DFT results

Measurements on Dy2O3 (Ia-3) find a bulk modulus of 144 GPa (powder, sonic resonance).
Task: estimate the r2SCAN result for Dy2O3 (Ia-3).
Answer: compression modulus 156 GPa

Task: estimate the r2SCAN result for Na4Li5(BO3)3 (C2/c).
Answer: electron effective mass along [010] 0.58 m₀, m_e* (32° from a*) 0.60 m₀ and electron mass 32° off the c-axis 0.66 m₀

Task: estimate the r2SCAN+rVV10 shifted to the HSE06 gap result for WAg2S4 (P-42m).
Answer: calculated offset of the absorption onset above the band gap 0.42 eV, photon energy hν at the 10 per micron onset of direct absorption 2.90 eV, direct contribution to the absorption coefficient at 589 nm 0.00 per μm and limiting efficiency of a 0.5-micrometre-thick solar cell based on the direct absorption spectrum 13.1 %

Q: What does r2SCAN give for Pd3NiSe4 (P42/m)?
A: The optical dielectric constant (real part, 633 nm) is 7.9 and the Im(ε) at 633 nm is 18.

Task: estimate the r2SCAN result for In2Sr3O5F2 (I4/mmm).
Answer: formation energy per atom -2.76 eV atom⁻¹

Q: What does r2SCAN+rVV10 give for Ba2P2Se6 (R-3)?
A: The formation energy per atom is -1.17 eV atom⁻¹.

Task: estimate the r2SCAN result for La2GeO2S3 (Pnma).
Answer: m_e*[100] 1.1 m₀, electron effective mass along the c axis 1.5 m₀ and electron effective mass along [010] 2.2 m₀

Task: estimate the r2SCAN result for scheelite RuRbO4.
Answer: mean combined spin moment of each Ru atom and the polarization it induces 0.96 Bohr magnetons

Q: What does r2SCAN give for In2PdBa2 (C2/m)?
A: The ε_2^inter(3 eV) is 8.3 and the ε_2^inter(5 eV) is 3.5.

Task: estimate the r2SCAN result for ZnFeLa3 (C2/m).
Answer: mean Bader atomic volume of lanthanum 29.7 Å3, mean Bader atomic volume of iron 22.5 Å3 and mean Bader atomic volume of zinc 30.3 Å3

Q: What does r2SCAN give for CuSrF6 (R-3m)?
A: The mean Bader atomic volume of strontium is 15.9 Å3, the mean Bader atomic volume of copper is 6.4 Å3 and the mean Bader atomic volume of fluorine is 12.6 Å3.

Task: estimate the r2SCAN+rVV10 result for Sc3YCa3Te8 (R-3m).
Answer: occupied Te 5p band center relative to the Fermi level -3.74 eV

Q: What does r2SCAN+U give for MnAgF6 (I4/mmm)?
A: The energy above the hull (EAH) is 58 meV atom⁻¹ and the calculated density is 3.62 g cm⁻³.

Q: What does r2SCAN give for Al2Ba4NaB8O18Cl3 (P42nm)?
A: The m_e* (DOS) is 0.59 m₀, the conduction band effective density of states N_c at room temperature is 1.1e+19 cm⁻³, the gap to the next-higher conduction band is 0.39 eV, the effective mass of holes is 1.5 m₀, the DOS effective mass m*_DOS (holes) is 6.0 m₀ and the effective density of states in the valence band at room temperature is 3.7e+20 cm⁻³.

Q: What does r2SCAN+rVV10 give for NbTeSe2 (P2/m)?
A: The ω_p is 3.74 eV, the RMS Fermi velocity is 5.13 ×10⁵ m/s, the product of electrical resistivity ρ and carrier mean free path λ is 21.0 ×10⁻¹⁶ Ω m², the min. plasma freq. is 1.43 eV, the plasma frequency along the direction where it is highest is 5.51 eV and the resistivity scaling figure of merit ρλ for the best axis is 11.5 ×10⁻¹⁶ Ω m².

Q: What does r2SCAN give for Rb3P6N11 (P4132)?
A: The energy above the hull (EAH) is 0.0 meV atom⁻¹, the atomization energy per atom is 4.53 eV atom⁻¹ and the calculated density is 3.40 g cm⁻³.